Simulation summary

Calculations on Ga3AlSbAs3 [P3m1] with BEEF-vdW yield a C44 of 28.61 GPa, a VRH Poisson's ratio of 0.238, a H_V (empirical estimate) of 5.220 GPa, a polycrystalline longitudinal sound velocity of 4.614 km s⁻¹, a S-wave velocity of the polycrystalline material of 2.705 km s⁻¹ and a Θ_D (elastic) of 302.9 K.
Calculations on Sc2VPO8 [I-4m2] (at 3 GPa) with AM05 yield a computed bandgap of 2.86 eV. Measurements on ScV0.5P0.5O4 (alloy, I41/amd) at ambient pressure find a band gap of 3.46 eV (295 K, diffuse reflectance).
With SevenNet-0 (machine-learned potential), we obtain for Ir3Co4 [Immm] (at 6 GPa) a volume per atom of 12.2 Å³ per atom.
Calculations on Mg4Ir4Ga2SiGe [I4mm] with r2SCAN meta-GGA yield a volume per atom of 17.1 Å³ per atom.
Calculations on Y2CoNi4Si3 [P-4m2] (at 6 GPa) with DFT (PBEsol) yield a computed bandgap of 0.00 eV.
Calculations on BeCd3TeS3 [Amm2] with HSE06 hybrid DFT (remark: doubtful: two programs disagree under PBEsol) yield a volume per atom of 24.6 Å³ per atom.
Calculations on SnGe3S4 [R-3m] (on the lattice of SnGe3Se4) with DFT (PBEsol) yield a computed bandgap of 0.00 eV. Measurements on Ge0.75Sn0.25S (Pnma) find a band gap of 1.4 eV (nanostructure, diffuse reflectance).
Calculations on Mn2IrCo2PtAl2 [P-4m2] with r2SCAN meta-GGA yield a magnetic moment of 1.15 μ_B/atom.